HSE predicts that tetragonal GaAl₄N₅ (I4/m) has an atomic volume of 8.4 A^3/atom.
GGA-PBEsol gives orthorhombic Lu₂Cu₂SrPbSe₆ (Amm2) an atomic volume of 22.7 A^3/atom.
r²SCAN+rVV10+SOC predicts that cubic YPo (Fm3̄m) has an atomic volume of 31.3 A^3/atom. When it is measured, the volume is 30.53 Å³/atom (diffraction).
rVV10 gives TiSn4S5Se5 (Cm) an atomic volume of 24.8 A^3/atom.
r²SCAN predicts that tetragonal HfZr₂C₃ (I4/mmm) has an atomic volume of 12.9 A^3/atom.
rVV10 predicts that hexagonal NiO₂ (P6₃mc) (remark: doubtful: it relaxed to a cell whose proportions differ from the given one's by over 8%) has an atomic volume of 10.0 A^3/atom.
HSE06+D3 predicts that triclinic ZrTiS₄ (P1̄) has an atomic volume of 21.3 A^3/atom.
PET-MAD-S 1.6 (machine-learned potential) gives tetragonal HfInN₂ (P4/nmm) an atomic volume of 12.3 A^3/atom.
PET-OMat-S (machine-learned potential) gives triclinic Gd₂Co₂BC₃ (P1) an atomic volume of 12.8 A^3/atom.
HSE predicts that Zr5NbBC4 (C2/m) has an atomic volume of 13.9 A^3/atom.
MACE-MPA-0 (machine-learned potential) gives hexagonal Zr₃RhNi₂Ga₃ (P6̄2m) an atomic volume of 16.3 A^3/atom.
r²SCAN+D3(BJ) gives Ga4TeSe2S (Pm) an atomic volume of 25.5 A^3/atom.
GGA-PBEsol predicts that orthorhombic Cu₂O₃ (Fdd2) has an atomic volume of 9.7 A^3/atom.
r²SCAN predicts that tetragonal LiAlCu₆ (P4/mmm) has an atomic volume of 11.9 A^3/atom.
GGA-PBEsol predicts that Zr2Ag3PdSn2 (Pn-3m) has an atomic volume of 18.7 A^3/atom.
PET-MAD-S 1.6 (machine-learned potential) gives Nb8Au (I4/mmm) an atomic volume of 18.1 A^3/atom.
vdW-DF3-opt2 predicts that RuIrO4 (I41md) has an atomic volume of 10.6 A^3/atom.
SevenNet-l3i5 (machine-learned potential) predicts that orthorhombic RbGa₂F₇ (Cmmm) has an atomic volume of 13.2 A^3/atom.
GGA-PBEsol gives HfRhPtIn (I-4m2) an atomic volume of 16.7 A^3/atom.
OFR2 predicts that orthorhombic Ba₄Pt₈As₃P (C222) has an atomic volume of 26.9 A^3/atom.
PET-OMAD-S (machine-learned potential) gives monoclinic Pb₂CdSeTe₂ (C2/m) an atomic volume of 29.5 A^3/atom.
r²SCAN gives hexagonal Mg₄Pt₂GaSi (P6̄m2) an atomic volume of 17.3 A^3/atom.
r²SCAN predicts that orthorhombic Ti₃W (Cmcm) has an atomic volume of 16.5 A^3/atom.
MEAM (force field) predicts that orthorhombic MnCo₂ (Cmcm) has an atomic volume of 11.2 A^3/atom.